Calculated properties

tetragonal CoFe2Ni (P4/mmm), +1% (001) biaxial strain | MEAM (force field) | cell volume per atom: 11.5 Å3/atom
cubic CsGaO2 (Fd-3m), pressurized to 5 GPa | HSE06@PBE | calculated direct band gap: 5.217 eV
MgCu2SiS4 (Pmn21) | r2SCAN+D4 | cell volume per atom: 18.4 Å3/atom [expt.: volume = 18.83 Å³/atom (293 K, diffraction)]
orthorhombic C4Ta2WZr (Cmmm) | PBE | a-axis length: 6.359 Å | cell length b: 8.989 Å | lattice constant c: 3.181 Å | crystallographic density Dx: 12.51 g/cm3 | average distance from each atom to its closest neighbor: 2.225 Å | shortest C nearest-neighbour distance: 2.203 Å
calcite-type CNiO3, +2% [11-20] uniaxial strain | PET-OMat-S (machine-learned potential) | cell volume per atom: 9.4 Å3/atom [expt.: unstrained CNiO3 (R-3c): volume = 8.98 Å³/atom (diffraction)]
orthorhombic AgCl2Na (Amm2) | PET-OMAD-S (machine-learned potential) | cell volume per atom: 22.0 Å3/atom
fcc Fe (Fm-3m) | revPBE (remark: not the ground state) | magnetic moment: 1.03 μ_B/atom [expt.: Fe (fcc, Fm-3m): saturation moment per atom = 2.5 μB (film, metastable fcc, epitaxial, high-spin, lattice constant 3.65 A)]
HfO2 (P42/nmc), +1.5% biaxial strain in the (001) plane | LDA | ⟨ε∞⟩: 5.035 [expt.: unstrained HfO2 (phase not stated): electronic permittivity = 4 (from refractive index squared)]
monoclinic ordered GaP0.625As0.375 (Pm) | revPBE | enthalpy of formation: -0.38 eV/atom
C-type Lu2O3 | PBEsol (remark: without LO-TO splitting) | highest phonon wavenumber at q = 0 (without LO–TO splitting): 603 1/cm [expt.: highest zone-centre phonon = 612 cm⁻¹ (Raman)]
GaS2Tl, atomically thin sheet, strained -1% along both in-plane axes | PBEsol | average distance from each atom to its closest neighbor: 2.455 Å | distance between the outermost atomic planes: 5.016 Å | shortest S nearest-neighbour distance: 2.369 Å | largest S–ligand distance in the first coordination shell: 2.541 Å
γ-BrCu, +2% (001) biaxial strain | PBEsol | strain energy: 1.821 meV/atom | half-trace of the in-plane stress tensor (compression negative): 0.690 GPa